Computed values

TlAlF4 (P4/mmm), O substitutional on F (1-fold site), 12.5% O-doped
functional: DFT-r2SCAN
total magnetization of the cell: 1 μB
largest atomic spin magnetic moment: 0.640 μB

(100) RbO surface (Immm), 6.2-Å-thick slab
functional: DFT-PBEsol
surface energy: 0.44 J/m^2

CrMnSe2 (P-3m1)
functional: PET-OMat-S (machine-learned potential)
remark: not the ground state
GH: 27.27 GPa
VRH Young's modulus: 65.79 GPa
stiffness matrix element C11: 76.01 GPa
stiffness matrix element C12: 23.09 GPa
stiffness matrix element C13: 20.04 GPa
stiffness matrix element C33: 60.05 GPa

Ca2N (R-3m)
functional: DFT-r2SCAN
N(E) within ~0.2 eV of EF: 0.267 states/eV per atom
Fermi-surface average of vF: 5.171 10⁵ m/s

Al3Ga2AsSb4 (Cm)
functional: DFT-r2SCAN
heat of formation: -0.29 eV/atom

(001) columbite TiO2 surface, 12.2-Å-thick slab
functional: DFT-PBE
calculated direct band gap: 2.488 eV
expt.: bulk TiO2 (anatase, I41/amd): smallest direct gap = 3.98 eV (experiment quoted from earlier work)

Ge3STe2 (Cm)
functional: SevenNet-0 (machine-learned potential)
remark: doubtful: it relaxed to a cell whose proportions differ from the given one's by over 8%
heat of formation: -0.14 eV/atom

ordered GeS0.5Se0.5 (P21/m), ultrathin sheet, 1 ML
functional: rVV10
valence band maximum below the vacuum level: 4.92 eV
expt.: GeS0.5Se0.5 (alloy, Pnma): ionisation energy = 5.6 eV (XPS)

(001) α-cristobalite SiO2 surface (P41212), 6.9-Å-thick slab
functional: HSEsol
calculated direct band gap: 5.449 eV
expt.: bulk SiO2 (P42/mnm): optical gap = 8.75 eV (single crystal, 290 K, optical absorption threshold)

(11-20) Nb2CN surface (P3m1), 9.9-Å-thick slab
functional: PET-MAD-S 1.6 (machine-learned potential)
surface energy: 1.77 J/m^2

(11-20) NaTaO3 surface (R3c), 11.0-Å-thick slab
functional: DFT-PBEsol
calculated energy band gap: 3.04 eV
expt.: bulk NaTaO3 (perovskite, Pnma): band gap = 4.0 eV (powder, solid-state synthesis at 850 °C)

InGa3Se3S (P3m1), neutral In self-interstitial, 32 atoms per supercell, pure elements as reference
functional: vdW-DF2
remark: doubtful: it includes the strain energy of another functional's geometry
energy of formation: 2.98 eV

ferroelectric LiTaO3, neutral Li vacancy, 40-atom simulation cell
functional: DFT-PBEsol
total magnetization of the cell: 1 μB
largest atomic spin magnetic moment: 0.112 μB

Mg2ZnO3 (Immm), (001) surface, 9.0 Å film
functional: DFT-PBEsol
mean nearest-neighbour distance: 2.035 Å
extent of the slab's atomic coordinates along the surface normal: 7.477 Å
minimum atomic pair distance r_min: 1.994 Å

ordered RbBr0.5I0.5 (P4/mmm), S substitutional on I, 1 out of 8
functional: DFT-PBEsol
total magnetization of the cell: 1 μB
largest atomic spin magnetic moment: 0.421 μB

AlAs, slab cut parallel to the (110) plane, around 14 Å in thickness
functional: DFT (LDA)
valence band maximum below the vacuum level: 5.40 eV

(11-20) ordered Si0.5Ge0.25Sn0.25 surface (P3m1), 6.1 Å film with H-terminated surfaces
functional: DFT-PBE
slab thickness between the outermost non-H nuclei: 4.334 Å
minimum interatomic distance excluding H atoms: 2.371 Å

W3Ge2Si4 (C2/m), (010) surface, 4.6 Å film
functional: PW91
N(E) within ~0.2 eV of EF: 0.753 states/eV per atom

NaLiC2 (Imm2), (100) surface, 8.1 Å film
functional: r2SCAN+D3(BJ)
remark: doubtful: it includes the strain energy of another functional's geometry
surface energy: 0.41 J/m^2

Ti3Ta3Ru4Cu2 (P-3m1), neutral Ti vacancy (8-fold site), 36-atom cell
functional: DFT-PBE
N(E) within ~0.4 eV of EF: 0.572 states/eV per atom

(110) ordered Mg0.5Cd0.5S surface (P4/mmm), 15.9-Å-thick slab
functional: DFT-r2SCAN
calculated direct band gap: 1.754 eV

InGa2AlO6 (R3), Cd substitutional on In, 1 out of 4
functional: DFT-PBE
total magnetization of the cell: 1 μB
largest atomic spin magnetic moment: 0.103 μB

(100) HInO2 surface (Pmn21), 8.3-Å-thick slab
functional: DFT-r2SCAN
valence band maximum below the vacuum level: 6.42 eV

In3GaSc2N6 (Cm)
functional: DFT-r2SCAN
density: 5.607 g/cc
mean nearest-neighbour distance: 2.070 Å
a: 18.15 Å
b: 3.480 Å
unit cell dimension c: 5.516 Å
β (conventional cell): 90.02 deg

rock-salt HfN (Fm-3m), (001) surface, 9.0 Å film
functional: DFT-PBEsol
surface energy: 1.79 J/m^2

ordered CuTe0.5Se0.5 (P3m1)
functional: DFT (LDA)
a: 3.947 Å
unit cell dimension c: 17.97 Å

ordered Hf0.5Ti0.5O2 (Pc), neutral antisite Hf on the Ti sublattice, 24-atom simulation cell
functional: DFT-PBEsol
average outward breathing displacement of the defect's nearest neighbours: 0.099 Å
maximum displacement of a host atom from its unrelaxed position: 0.160 Å

(100) ordered Zr0.5Ti0.5O2 surface (Pmma), 3.9-Å-thick slab
functional: DFT-r2SCAN
electron affinity: 4.13 eV

SnSi2O6 (C2), neutral Sn vacancy, 36-atom cell
functional: HSE06@PBE
calculated energy gap between occupied and unoccupied states: 2.670 eV
total magnetization of the cell: 4 μB
largest atomic spin magnetic moment: 0.481 μB

La3SeS2 (Immm)
functional: DFT-PBE
Se–neighbour distance averaged over the 6 closest atoms: 3.024 Å

La3GaBr3 (Pm-3m)
functional: DFT-PBE
a: 6.143 Å
expt.: a = 6.075 Å (diffraction)

HfTi2N3 (Immm)
functional: DFT (LDA)
N(E) within ~0.4 eV of EF: 0.411 states/eV per atom